formula & space group & case & theory & remark & result & expt. \\
\hline
GdCuAl3 & #107 & (100) facet, 4.1 Å thick film & DFT-PBEsol & - & magnetization M 1.44 μB per atom & - \\
W2S3Se & Pm & sheet, 2 layers & rev-vdW-DF2 & doubtful & conduction band minimum below the vacuum level 3.50 eV & - \\
TiVSi2 & Immm & - & DFT-PBE & doubtful: it includes the strain energy of another functional's geometry & ΔEf -0.41 eV/atom & - \\
NbSiC2 & #186 & (10-10) facet, 13.8 Å thick film & DFT-PBEsol & - & WF 4.63 eV & - \\
manganese diboride & #191 & neutral point defect N_{i}, supercell size: 24 atoms & vdW-DF-cx & - & density of states within about 0.4 eV of the Fermi energy 0.460 states/eV per atom; spin polarisation near the Fermi level -7.54 %; M_tot per cell 0.852 μ_B; largest local magnetic moment (spin contribution) 2.050 μ_B & - \\
GaAlN2 & #156 & (11-20) facet, 7.9 Å thick film & DFT-PBE & - & VBM depth below vacuum 5.70 eV & - \\
zabuyelite (lithium carbonate) & - & neutral point defect V_{O} (3-fold site), supercell size: 36 atoms & DFT (r2SCAN) & - & calculated largest energy gap near the Fermi level 3.831 eV; calculated HOMO-LUMO energy gap ΔEHL 3.831 eV & undoped Li2CO3 (C2/c): optical gap = 7.5 eV (roughly, between 7.1 and 7.6 eV by the onset's assumed shape, at 295 K, by reflection electron energy loss spectroscopy) \\
TaNbN2 & - & (010) film, about 12 Å thick (on the ordered crystal's own axes), with P for the outermost N & DFT (LDA) & - & density of states within about 0.2 eV of the Fermi energy 0.513 states/eV per atom & - \\
ZnHg8S3Te6 & #157 & - & PET-OMat-S (machine-learned potential) & - & volume 32.7 Å^3/atom & - \\
tetragonal germanium dioxide & - & (100) facet, 6.6 Å thick film & DFT (r2SCAN) & - & surface energy σ 1.22 J/m^2 & - \\
4H-SiC & P63mc & B substituting for Si (site 2 of 2), 1 in 16 & DFT-PBE & - & cell length a 3.070 Å; c 10.08 Å; doped-site bond distance d_avg, averaged over the 4 nearest neighbours 1.765 Å; atomic volume change ΔΩ/Ω0 -2.035 % & - \\
CdZnSSe & #156 & (11-20) facet, 6.0 Å thick film & HSE06@PBE & - & calculated energy band gap 3.00 eV & Cd0.5Zn0.5S0.5Se0.5 (wurtzite, P63mc): band gap = 2.45 eV (film, 300 K, optical transmission) \\
CrB4 & Immm & (110) surface, 4.9 Å film & DFT-PBEsol & doubtful & WF 5.28 eV & - \\
RbSrAu10 & #191 & - & DFT (r2SCAN) & - & ΔEf -0.34 eV/atom & - \\
zinc-blende InSb & F-43m & - & DFT-PBE & - & volume 36.6 Å^3/atom & volume = 33.98 Å³/atom (diffraction) \\
bismuth selenide & #62 & - & DFT (r2SCAN) & doubtful: it includes the strain energy of another functional's geometry & ΔEf -0.39 eV/atom & Bi2Se3 (R-3m): formation enthalpy = -140.2 kJ/mol \\